With GW (G₀W₀@r2SCAN), we obtain for YBiO2I2 (P4mm) (+1% biaxial strain in the (001) plane) a theoretical direct band gap of 3.544 eV. Calculations on ScCa$_{2}$BiO$_{6}$ (R3) with QSGW yield a theoretical direct band gap of 5.374 eV. Calculations on GaSeBr (P2$_{1}$/m) (cell parameters taken from GaSeCl) with r2SCAN+D3(BJ) yield a theoretical direct band gap of 2.430 eV. With r2SCAN0, we obtain for In$_{2}$AlPSb$_{2}$ (Cm) (at a pressure of 4 GPa) a theoretical direct band gap of 2.184 eV. Calculations on beta-cristobalite SiO$_{2}$ (I-42d) (uniaxial strain ε = +1% along [100]) with DFT-LDA yield a theoretical direct band gap of 6.684 eV. Experimentally, unstrained SiO2 (P42/mnm) has an optical gap of 8.75 eV (single crystal, 290 K, optical absorption threshold). Calculations on MgCd2O3 (P-3m1) with M08-HX yield a theoretical direct band gap of 5.345 eV. With DD-r2SCANH, we obtain for LuInW$_{2}$O$_{8}$ (P-3m1) (cell parameters taken from ScInW$_{2}$O$_{8}$) (remark: doubtful: the result may owe much to the strain of another method's geometry) a theoretical direct band gap of 6.115 eV. With PBE0, we obtain for CsKYInCl6 (R3) a theoretical direct band gap of 5.090 eV. With r2SCAN meta-GGA, we obtain for Au$_{2}$ZnSiS$_{2}$Te$_{2}$ (C2) a theoretical direct band gap of 1.473 eV. Calculations on SrCaSn$_{2}$N$_{4}$ (P4mm) with HSE06 hybrid DFT yield a theoretical direct band gap of 2.179 eV. With HSE12, we obtain for ZnGaAlSeTe$_{3}$ (P1) a theoretical direct band gap of 2.709 eV, a direction-averaged hole mass m$_{h}$ (harmonic mean) of 0.320 mₑ, a modulus of rigidity (Hill average) of 22.51 GPa, a VRH Young's modulus of 55.68 GPa, a Poisson's ratio (Voigt–Reuss–Hill average) of 0.237 and a longitudinal acoustic velocity (polycrystalline average) of 3.592 km s⁻¹. With HSE06 hybrid DFT, we obtain for Mg$_{2}$SnGeN$_{4}$ (Pmn2$_{1}$) (uniaxial strain ε = -0.5% along [100]) a theoretical direct band gap of 2.793 eV, a strain-induced change in total energy of 0.258 meV atom⁻¹ and a σ$_{uniaxial}$ (tensile > 0) of -1.295 GPa. Calculations on LuVO$_{4}$ (P2/c) with TPSSh yield a theoretical direct band gap of 2.961 eV. Measurements on LuVO4 (I41/amd) find a band gap of 3.8 eV (single crystal). With revPBE0+SOC, we obtain for Sn$_{2}$Ge$_{3}$SeTe$_{4}$ (R3m) (biaxially strained by -0.8% in the (11-20) plane) a theoretical direct band gap of 0.928 eV. With HSE06 hybrid DFT, we obtain for theta-Al2O3 (C2/m) (-0.5% uniaxial strain along [010]) a theoretical direct band gap of 6.912 eV. In the lab, unstrained Al2O3 (α (sapphire), R-3c) shows a band gap of 8.8 eV. With HSE06 hybrid DFT, we obtain for CsCl2 (I4/mmm) a theoretical direct band gap of 3.432 eV. Calculations on rock salt NaF (Fm-3m) (biaxially strained by -1.5% in the (111) plane) with LDA (VWN) yield a theoretical direct band gap of 6.231 eV. As measured, unstrained NaF (Fm-3m) has a band gap of 11.5 eV (approximate value). Calculations on BaLaBS4 (C2/m) with HSE06 hybrid DFT yield a theoretical direct band gap of 2.993 eV. With DFT (PBEsol), we obtain for Cs2Al2As2S (C2/m) (on the lattice of Cs2Al2P2S) a theoretical direct band gap of 1.696 eV. With HSE06 hybrid DFT, we obtain for HgTl$_{2}$PbCl$_{4}$ (C2/m) (biaxially strained by -2% in the (100) plane) a theoretical direct band gap of 3.146 eV. With optB88-vdW, we obtain for SrHfO$_{3}$ (Cmcm) (biaxially strained by +1.5% in the (001) plane) a theoretical direct band gap of 3.155 eV. When SrHfO3 (Pnma) is measured, the band gap is 6.1 eV (film, spectroscopic ellipsometry). Calculations on ordered Ba0.5Sr0.5SeO4 (R-3) with r2SCAN meta-GGA yield a theoretical direct band gap of 4.791 eV. With HSE06 hybrid DFT, we obtain for Rb4Br3I (Cmmm) a theoretical direct band gap of 4.907 eV. Calculations on Rb$_{2}$CuAuC$_{4}$ (Pmmm) (at a pressure of 1 GPa) with DFT (PBEsol) yield a theoretical direct band gap of 1.514 eV.